Computed values

Crystal	Space group	Method	Cell volume per atom [A^3/atom]	measured
Al$_4$Au$_4$U	I4/mmm	r²SCAN	18.6	-
Ba$_3$Cu$_2$O$_{10}$PtY$_2$	C2/m	r²SCAN	14.4	volume 14.38 Å³/atom (diffraction)